Calculated properties

InGaO3 (R-3) (-0.8% uniaxial strain along [1-100]) was studied in DFT (PBE), where its elastic strain energy equals 0.585 meV/atom.

AuPb2Ga2 (Aea2) was studied in DFT (PBE), where its mass density equals 10.09 g/cm3, its mean distance to the closest neighbouring atom equals 2.823 angstrom, its length of lattice vector a equals 6.560 angstrom, its lattice parameter b equals 6.721 angstrom, its lattice parameter c equals 11.21 angstrom and its ⟨d⟩ from the Ga site to its 4 NNs equals 2.766 angstrom.

Al4TeSeS2 (Fmm2) was studied in DFT (PBE), where its calculated band gap equals 0.00 eV.

ZrSi2O6 (C222) was studied in DFT (PBEsol), where its average electron effective mass equals 0.69 m_e.

An isolated sheet of WMoTe4 (+2.4% biaxial strain in its plane) was studied in r2SCAN meta-GGA, where its lowest q = 0 optical phonon frequency ν_opt (minus sign if imaginary) equals 70.93 cm-1.

Within DFT (PBE), NbAl2 (P6422) (at 4.5 GPa) is found to have a DOS near EF (about ±0.2 eV) of 0.801 states/eV per atom.

Zr2As3PS12 (Pm) (+2.25% shear strain between [001] and [010]) was studied in DFT (PBEsol), where its average electron effective mass equals 0.83 m_e.

LuGa2AlO6 (R3) was studied in r2SCAN meta-GGA, where its calculated direct band gap equals 3.967 eV.

Within DFT (PBEsol), SnSi4C5 (P3m1) (+1.5% biaxial strain in the (0001) plane, other dimensions held) is found to have an elastic strain energy of 7.891 meV/atom and a mean biaxial stress (tension positive) of 7.275 GPa.

In the lab, CaSnO3 (Pm-3m) shows a volume of 12.28 Å³/atom (diffraction). cubic perovskite CaSnO3 (Pm-3m) was studied in PET-OMAD-S (machine-learned potential), where its average volume per atom equals 13.0 Å³/atom.

Within DFT (PBEsol), CrAlF5 (Immm) is found to have a mass density of 3.473 g/cm3, a mean distance to the closest neighbouring atom of 1.820 angstrom, a length of lattice vector a of 3.609 angstrom, a lattice parameter b of 6.194 angstrom, a lattice parameter c of 7.443 angstrom and a ⟨d⟩ from the Cr site to its 2 NNs of 1.929 angstrom.

Within r2SCAN meta-GGA, KVF5 (Pmc2_1) is found to have a total magnetic moment per atom of 0.00 μ_B/atom.

Y3Mn2Tl4Ga5 (Immm) was studied in DFT (PBE), where its length of lattice vector a equals 4.539 angstrom, its lattice parameter b equals 9.898 angstrom and its lattice parameter c equals 13.36 angstrom.

Cd3GaC (Pm-3m) was studied in PET-OMat-S (machine-learned potential) (remark: without LO-TO splitting), where its highest phonon wavenumber at q = 0 (without LO–TO splitting) equals 383 cm-1.

Within DFT (PBEsol), PbFCl-type neodymium oxychloride (+0.5% uniaxial strain along [100]) is found to have a DOS near EF (about ±0.2 eV) of 1.915 states/eV per atom, a spin polarisation near the Fermi level of 100 %, a maximum local spin moment of 2.857 μ_B, an elastic strain energy of 0.151 meV/atom and a uniaxial stress (tension positive) of 0.589 GPa.

CoCu3 (Cmme) was studied in DFT (PBE), where its total magnetic moment per atom equals 0.43 μ_B/atom.